Calculated properties

Calculations on WReSe₂Te₂ (space group P6̄m2) with rev-vdW-DF2 yield a density of electronic states g(E) within roughly 0.2 eV on either side of the Fermi level of 0.503 states/eV per atom.
With HSE06@PBE, we obtain for cubic perovskite lead metastannate a computed band gap Eg of 2.78 eV. Experimentally, PbSnO3 (Fd-3m) has a band gap of 2.8 eV (powder, UV-vis diffuse reflectance).
Calculations on InFe₃O₆ (space group R3) ((0001)-plane biaxial strain: +1.5%) with PBEsol yield a maximum local spin moment of 3.773 μB and a mean in-plane normal stress in the tension-positive convention of 4.830 GPa.
With MACE-MPA-0 (machine-learned potential), we obtain for AuAgSc₂ (space group Fm3̄m) a bulk modulus of 78 GPa.
With LDA, we obtain for BaHfAg₂Sb₄ (space group P4mm) a formation energy per atom of -0.40 eV/atom.
Calculations on Pt₂Si₃ (space group P6₃/mmc) ((0001)-plane biaxial strain: +1.6%) with PBEsol yield a density of electronic states g(E) within roughly 0.2 eV on either side of the Fermi level of 0.316 states/eV per atom.
Calculations on HfSi3O8 (space group P2) (-1.5% biaxial strain in the (001) plane) with LDA yield a computed minimum direct energy gap of 4.746 eV.
With PBE, we obtain for LiCuS (space group P63/mmc) (+2% biaxial strain in the (0001) plane) a volume per atom of 15.5 Å³/atom.
Calculations on Ga₄P₃Bi (space group Amm2) with PBE yield a volume per atom of 23.7 Å³/atom.
With PET-MAD-S 1.6 (machine-learned potential), we obtain for SnSi₅C₆ (space group P3m1) a bulk modulus of 196 GPa.
With SevenNet-0 (machine-learned potential), we obtain for ZrTi₂SnO₈ (space group Imm2) (remark: without LO-TO splitting) a highest phonon wavenumber at q = 0 (without LO–TO splitting) of 732 cm⁻¹.
Calculations on Zn₂STe (space group P3m1) (applied [11̄00]–[112̄0] shear of +3.38%) with Stillinger-Weber (force field) yield an E(ε) − E(0) of 3.685 meV per atom and a τ of 1.442 GPa.
Calculations on CeYCo4Si4 (space group C2/m) with rVV10 (remark: doubtful) yield a density of electronic states g(E) within roughly 0.2 eV on either side of the Fermi level of 0.793 states/eV per atom.
Calculations on ZnSiN₂ (zinc silicon nitride) (space group R3̄m) with PBE+D3 yield an elastic modulus C13 of 91.87 GPa, an elastic modulus C33 of 482.8 GPa, an elastic modulus C44 of 60.50 GPa, a Hill-averaged Poisson ratio of 0.283, a vL (polycrystal) of 8.301 km/s and a polycrystalline transverse sound velocity of 4.568 km/s.
Calculations on ZnSnPAs (space group I2₁2₁2₁) with PBE+D3 yield a computed minimum direct energy gap of 0.175 eV.
Calculations on Nb₄C₃N (space group Pm3̄m) with PBEsol yield a volume per atom of 10.9 Å³/atom.